| Compound | Symmetry | System | Method | Remark | Result | experimental value |
|---|---|---|---|---|---|---|
| monoclinic YSc₂AlN₄ | P2/m | - | GGA-PBEsol | - | bulk modulus 201 GPa | - |
| MgZn2S2Se | P3m1 | - | DFT-LDA | - | mean atomic volume 21 Å³/atom | - |
| rhombohedral LuAlO₃ | R32 | - | DFT-LDA | without LO-TO splitting | maximum zone-center phonon frequency (no LO-TO splitting) 711 1/cm | - |
| orthorhombic Ba₂ScNbO₆ | Amm2 | - | GGA-PBE | - | enthalpy of formation -3.1 eV/atom | - |
| LiAsO3 | R-3c | +1% biaxial strain in the (0001) plane | RPBE | - | me* 0.45 m₀ | - |
| trigonal HfO₂ | P3₁21 | - | PET-OMAD-S (machine-learned potential) | - | mean atomic volume 24 Å³/atom | HfO2 (P21/c): volume 11.53 Å³/atom (diffraction) |
| Sr2HfTiO6 | P4/mmm | - | MACE-MPA-0 (machine-learned potential) | - | mean atomic volume 13 Å³/atom | - |
| monoclinic In₂Ga₅AlN₈ | Cm | +1.5% biaxial strain in the (100) plane | GGA-PBEsol | - | lattice constant a 21.80 angstrom; lattice constant b 3.299 angstrom; c-axis lattice parameter 5.739 angstrom; calculated density 5.977 g/cm^3; nearest-neighbor distance averaged over all atoms 1.961 angstrom; shortest center-to-vertex distance in the N coordination polyhedron 1.894 angstrom | - |
| orthorhombic Rb₂MnTe₂ | Ibam | -2.25% biaxial strain in the (001) plane | GGA-PBEsol | - | magnetic moment per atom 1.0 Bohr magnetons per atom | - |
| rhombohedral Au₃Cu₃Sn₂ | R3̄m | - | GGA-PBE | - | calculated density 12.19 g/cm^3; nearest-neighbor distance averaged over all atoms 2.772 angstrom; lattice constant a 4.589 angstrom; c-axis lattice parameter 22.83 angstrom; average distance from the Au site to its first coordination shell 2.981 angstrom | - |
| Na2Li2TeSe | R3m | - | GGA-PBEsol | doubtful | harmonic average of the effective mass of holes over crystal directions 0.594 m₀ | - |
| tetragonal Cs₃NbO₈ | I4̄2m | - | r²SCAN | doubtful | harmonic average of the effective mass of holes over crystal directions 5.193 m₀ | - |
| tetragonal MnNb₂O₆ | P4₂/mnm | +0.8% uniaxial strain along [110] | GGA-PBEsol | - | magnetic moment per atom 0.6 Bohr magnetons per atom | - |
| rock-salt ZrN | Fm-3m | - | revPBE | - | mean atomic volume 12 Å³/atom | volume 11.99 Å³/atom (diffraction) |
| tetragonal Cd₂STe | P4/mmm | - | GGA-PBE | doubtful | mean atomic volume 25 Å³/atom | - |
| VGe2Sb | R3m | +1.6% biaxial strain in the (0001) plane | GGA-PBEsol | - | electronic DOS in a window of about ±0.2 eV centered on the Fermi energy 0.765 states/eV per atom; ⟨vF⟩ 2.439 10⁵ m/s; energy difference ΔE with respect to the unstrained lattice 3.496 meV/atom; mean in-plane stress σ∥ (positive = tensile) 1.869 GPa | - |